Simulation summary

compound  symmetry  measured  method  remark  result
beta-CsCoO2  -  ordered moment = 2.628 μB (for Co, 300 K, neutron powder diffraction)  r2SCAN+U  -  largest site-resolved magnetic moment 2.70 Bohr magnetons; μ_0M_s 0.00 T; energetic preference for ferromagnetism over the lowest-lying alternative ordering -208 meV per magnetic atom
Cr2CCl2  R-3m  -  r²SCAN  -  largest site-resolved magnetic moment 2.39 Bohr magnetons; μ_0M_s 0.00 T
Pd(BF4)F3  P2/c  -  r²SCAN  the magnetic order is undecided  largest site-resolved magnetic moment 0.26 Bohr magnetons; μ_0M_s 0.05 T; absolute value of the spin polarization at E_F 67 %; energetic preference for ferromagnetism over the lowest-lying alternative ordering 0.0 meV per magnetic atom
NaV3Se4  C2/m  -  r²SCAN  -  largest site-resolved magnetic moment 2.24 Bohr magnetons; μ_0M_s 0.00 T; absolute value of the spin polarization at E_F 0.0 %; energetic preference for ferromagnetism over the lowest-lying alternative ordering -39 meV per magnetic atom
Sr3Mn2Ni4As6  I4/mmm  -  r²SCAN  -  largest site-resolved magnetic moment 3.87 Bohr magnetons; μ_0M_s 0.00 T; absolute value of the spin polarization at E_F 0.0 %; energetic preference for ferromagnetism over the lowest-lying alternative ordering -430 meV per magnetic atom
Al3CrO6  Cm  -  r2SCAN+U  -  largest site-resolved magnetic moment 2.41 Bohr magnetons; μ_0M_s 0.00 T; energetic preference for ferromagnetism over the lowest-lying alternative ordering -11 meV per magnetic atom
TlMnTe2  C2/m  -  r²SCAN  -  largest site-resolved magnetic moment 4.16 Bohr magnetons; μ_0M_s 0.00 T; energetic preference for ferromagnetism over the lowest-lying alternative ordering -171 meV per magnetic atom
NaCo2F8  P-1  -  r2SCAN+U  the magnetic order is undecided  largest site-resolved magnetic moment 2.98 Bohr magnetons; μ_0M_s 0.40 T; energetic preference for ferromagnetism over the lowest-lying alternative ordering 0.0 meV per magnetic atom
CoSiF8  C2/m  -  r2SCAN+U  -  largest site-resolved magnetic moment 2.28 Bohr magnetons; μ_0M_s 0.00 T; energetic preference for ferromagnetism over the lowest-lying alternative ordering -1 meV per magnetic atom
RbMn2P2H  C2/m  -  r²SCAN  -  largest site-resolved magnetic moment 3.73 Bohr magnetons; μ_0M_s 0.00 T; energetic preference for ferromagnetism over the lowest-lying alternative ordering -524 meV per magnetic atom
AgSO4  C2/c  -  r²SCAN  -  largest site-resolved magnetic moment 0.43 Bohr magnetons; μ_0M_s 0.00 T; energetic preference for ferromagnetism over the lowest-lying alternative ordering -45 meV per magnetic atom
CaMnSn  P4/nmm  -  r²SCAN  -  largest site-resolved magnetic moment 4.13 Bohr magnetons; μ_0M_s 0.00 T; energetic preference for ferromagnetism over the lowest-lying alternative ordering -219 meV per magnetic atom
ReCl2F2  I4/mmm  -  r2SCAN+rVV10  -  largest site-resolved magnetic moment 1.36 Bohr magnetons; μ_0M_s 0.00 T; energetic preference for ferromagnetism over the lowest-lying alternative ordering -119 meV per magnetic atom
Mn2Ir4AlSb  P4/mmm  -  r²SCAN  -  largest site-resolved magnetic moment 3.96 Bohr magnetons; μ_0M_s 0.00 T; absolute value of the spin polarization at E_F 0.0 %; energetic preference for ferromagnetism over the lowest-lying alternative ordering -48.7 meV per magnetic atom
Cs2Ag2F11  Cm  -  r²SCAN  the magnetic order is undecided  largest site-resolved magnetic moment 0.48 Bohr magnetons; μ_0M_s 0.04 T; energetic preference for ferromagnetism over the lowest-lying alternative ordering 0.0 meV per magnetic atom
CoTcO3  P1  -  r²SCAN  -  largest site-resolved magnetic moment 2.45 Bohr magnetons; μ_0M_s 0.00 T; energetic preference for ferromagnetism over the lowest-lying alternative ordering -172 meV per magnetic atom
YFe4Al8  I4/mmm  -  r²SCAN  -  largest site-resolved magnetic moment 2.01 Bohr magnetons; μ_0M_s 0.43 T; absolute value of the spin polarization at E_F 45 %; energetic preference for ferromagnetism over the lowest-lying alternative ordering 5 meV per magnetic atom
CuO  P42/m  CuO (phase not stated): ordered moment = 0.68 μB (for Cu, very low temperature)  r2SCAN+rVV10  -  largest site-resolved magnetic moment 0.62 Bohr magnetons; μ_0M_s 0.29 T; absolute value of the spin polarization at E_F 8 %
RbFeO2  Pna21  RbFeO2 (Pbca): ordered moment = 3.925 μB (for Fe, neutron powder diffraction)  r²SCAN  -  largest site-resolved magnetic moment 3.48 Bohr magnetons; μ_0M_s 0.00 T; energetic preference for ferromagnetism over the lowest-lying alternative ordering -475.9 meV per magnetic atom
Mn4As2Se  Cmcm  -  r²SCAN  -  largest site-resolved magnetic moment 4.05 Bohr magnetons; μ_0M_s 0.00 T; energetic preference for ferromagnetism over the lowest-lying alternative ordering -439 meV per magnetic atom
BaMn3O4  Pmn21  -  PBE+U  -  largest site-resolved magnetic moment 4.04 Bohr magnetons; μ_0M_s 0.45 T; energetic preference for ferromagnetism over the lowest-lying alternative ordering -76 meV per magnetic atom
Tl5CrCl8  Cmmm  -  r2SCAN+U+rVV10  -  largest site-resolved magnetic moment 2.73 Bohr magnetons; μ_0M_s 0.00 T; energetic preference for ferromagnetism over the lowest-lying alternative ordering -1 meV per magnetic atom
CsFeCuAs2  P4/nmm  -  r²SCAN  -  largest site-resolved magnetic moment 2.92 Bohr magnetons; μ_0M_s 0.00 T; absolute value of the spin polarization at E_F 0.0 %; energetic preference for ferromagnetism over the lowest-lying alternative ordering -376 meV per magnetic atom
Li2UZrSe4  R-3m  -  r²SCAN  the magnetic order is undecided  largest site-resolved magnetic moment 2.53 Bohr magnetons; μ_0M_s 0.20 T; absolute value of the spin polarization at E_F 33 %; energetic preference for ferromagnetism over the lowest-lying alternative ordering 0.0 meV per magnetic atom